DFT results

Formula	Symmetry	Case	Functional	Remark	Result	experiment
CdFeSn	P4/nmm	-	rVV10	-	bulk modulus 60 GPa	-
Cs2KCo3Se6	C2/m	-1.2% biaxial strain in the (100) plane	HSE06	-	computed band gap 1.52 eV	-
Y2Mn2FeCoGe4	C222, #21	-	r2SCAN	-	lattice constant a 5.616 Å; lattice constant b 10.87 Å; lattice constant c 5.610 Å; density 6.723 g/cm³; mean distance to the nearest neighbour 2.584 Å	-
NbZrW	Imma	-	PBEsol	-	bulk modulus 175 GPa	-
MgNi3Sc4	Im-3m	-	HSE06	-	computed band gap 0.00 eV	-
zinc blende magnesium telluride	-	+1.6% biaxial strain in the (001) plane	r2SCAN	-	lowest optical phonon at the zone centre (negative if imaginary) 231.4 cm⁻¹; mean lattice thermal conductivity at 300 K 19.72 W/(m K); lattice thermal conductivity across the c axis at 300 K 19.76 W/(m K); lattice thermal conductivity along the c axis at 300 K 19.63 W/(m K); mean lattice thermal conductivity at 300 K with a single isotope of each element 21.07 W/(m K)	-
3C-BaOsO3	-	at 4 GPa	r2SCAN	without LO-TO splitting	highest zone-center phonon frequency 588 cm⁻¹	-
Zn2STe	P3m1, #156	+3% uniaxial strain along [11-20]	revTPSS	-	computed smallest direct gap 0.457 eV	-
NaSbW2O8	I-4	-	MS-B86bl	-	formation energy -1.75 eV per atom	-
Ta4CoSi	I422, #97	-0.8% uniaxial strain along [110]	r2SCAN+rVV10	-	volume 15.5 Å³ per atom	-
HgMg3Se3Te	P3m1, #156	-2.4% biaxial strain in the (11-20) plane	r2SCAN+D3(BJ)-ATM	-	energy relative to the unstrained cell 6.019 meV/atom; mean in-plane stress, positive in tension -1.353 GPa	-
KNaSn2Bi2	P4mm	-	r2SCAN	without LO-TO splitting	highest zone-center phonon frequency 138 cm⁻¹	-
ScAlN2	Pmmn, #59	+1.5% uniaxial strain along [100]	r2SCAN	-	lattice constant a 3.052 Å; lattice constant b 4.360 Å; lattice constant c 6.018 Å; density 4.146 g/cm³; mean distance to the nearest neighbour 2.090 Å; shortest distance from N to its first shell of neighbours 2.043 Å	-
Hf2Mn3Ir	R-3m, #166	-1% biaxial strain in the (11-20) plane	optPBE-vdW	not the ground state; doubtful	volume 14.9 Å³ per atom	-
calcium zirconate	R-3, #148	-	PBEsol	-	shear modulus (Hill average) 60.45 GPa; Young's modulus (Hill average) 157.9 GPa; elastic constant C11 261.4 GPa; elastic constant C12 131.2 GPa; elastic constant C13 77.83 GPa	CaZrO3 (Pnma): Young's modulus = 180 GPa (ceramic)
MoCo	P4/mmm, #123	-	BEEF-vdW	-	volume 13.0 Å³ per atom	-
Zr2Pt2SnSi	R3m	-	PET-OMat-S (machine-learned potential)	-	bulk modulus 143 GPa	-
Pb4SSe2Te	C2/m, #12	-	optB88-vdW	doubtful	mean electron effective mass 0.15 electron masses	-
HfTiZrSn	P4mm	-	r2SCAN+SOC	-	volume 20.8 Å³ per atom	-
NbRh3Ga2	P4/mmm	-	HSEsol	-	lowest optical phonon at the zone centre (negative if imaginary) 99.28 cm⁻¹	-
Zr2Cu2Si2AsP	P4mm	-	HSE06	-	formation energy -0.78 eV per atom	-
W2Ru3Ag3	Amm2, #38	-	r2SCAN+SOC	-	formation energy 0.48 eV per atom	-
Fe7Pd	Im-3m	-	PET-OMat-S (machine-learned potential)	-	volume 12.3 Å³ per atom	-
NaGaSnS4	I-4, #82	-	RS-DDH	-	computed band gap 3.97 eV	-
MgCd2Hg2Se5	I-4m2, #119	-3.6% uniaxial strain along [110]	r2SCAN	-	lowest optical phonon at the zone centre (negative if imaginary) 13.57 cm⁻¹	-
Cu2Sb-type manganese aluminum germanide	P4/nmm, #129	at 5 GPa	PBEsol+DMFT	-	largest lasting moment of a d shell in the paramagnet 1.989 μB; largest instantaneous moment of a d shell 2.600 μB	-
hafnium silicate	I-4m2, #119	-	PET-MAD-S 1.6 (machine-learned potential)	-	volume 11.3 Å³ per atom	HfSiO4 (I41/amd): volume = 10.73 Å³/atom (diffraction)
Ru4NiAu	P4/mmm, #123	-	PBEsol	-	lowest optical phonon at the zone centre (negative if imaginary) 81.01 cm⁻¹	-
ScNbB2	Amm2, #38	-	RPA@r2SCAN	-	formation energy -0.65 eV per atom	-
K4Na2Li2TeSe3	Fmm2, #42	-	AK13	-	mean electron effective mass 0.54 electron masses	-
RaSrSTe	R3m, #160	+1% uniaxial strain along [0001]	r2SCAN+rVV10	-	energy relative to the unstrained cell 0.484 meV/atom; uniaxial stress, positive in tension 0.443 GPa	-
Zr4AuCu	I422, #97	-	PBEsol	-	bulk modulus 128 GPa	-